Computed values

With HSE03, we obtain for AlHf₂Si₂ (Immm, #71) (-1.6% biaxial strain in the (010) plane) a cell volume per atom of 16.4 Å³ per atom. Experiment gives Cu3PS4 (Pmn21) a volume of 17.52 Å³/atom (diffraction). With hybrid DFT (HSE06), we obtain for Cu3PS4 (P-43m) a cell volume per atom of 17.6 Å³ per atom. In experiments on CuNiSb2 (P-3m1), the volume is 18.26 Å³/atom (diffraction). Calculations on CuNiSb₂ (P-3m1, #164) with SCAN+rVV10 yield a cell volume per atom of 17.8 Å³ per atom. Calculations on Cu₂SrTe₂ (I4/mmm, #139) (+1.2% uniaxial strain along [100]) with hybrid DFT (HSE06) yield a cell volume per atom of 24.9 Å³ per atom. With hybrid DFT (HSE06), we obtain for RhIrCa (Imma, #74) a cell volume per atom of 17.6 Å³ per atom. With GFN1-xTB (tight binding), we obtain for ordered In₀.₅Ga₀.₅N (R-3m, #166) (+0.8% biaxial strain in the (10-10) plane) a cell volume per atom of 12.7 Å³ per atom. With BEEF-vdW, we obtain for Sc4SnC2Sb (P-6m2) a cell volume per atom of 18.3 Å³ per atom. With OFR2, we obtain for NiIrSrP₂ (I-4m2, #119) a cell volume per atom of 17.6 Å³ per atom. With DFT (r2SCAN), we obtain for Zn₂AgZr₃ (P4mm, #99) a cell volume per atom of 19.1 Å³ per atom. With Stillinger-Weber (force field), we obtain for Hg2Zn3S2Te3 (Imm2) a cell volume per atom of 26.7 Å³ per atom. With SOGGA, we obtain for Hg₂MgSe₃ (Cm, #8) a cell volume per atom of 27.7 Å³ per atom. Experiment gives Sn3La (Pm-3m) a volume of 27.17 Å³/atom (diffraction). With PET-OMat-S (machine-learned potential), we obtain for AuCu3-type Sn₃La a cell volume per atom of 27.9 Å³ per atom. With PET-OMAD-S (machine-learned potential), we obtain for BeGeSb2 (I-42d) a cell volume per atom of 24.9 Å³ per atom. Calculations on ordered In₀.₅Al₀.₅P (I-42d, #122) (-1.5% biaxial strain in the (001) plane) with hybrid DFT (HSE06) yield a cell volume per atom of 22.5 Å³ per atom. Calculations on BiSnCu (P6₃mc, #186) with PET-OMAD-S (machine-learned potential) yield a cell volume per atom of 23.9 Å³ per atom. With r²SCAN0, we obtain for Ag₂Sr₂PAs (P-6m2, #187) (at 2 GPa) a cell volume per atom of 23.2 Å³ per atom.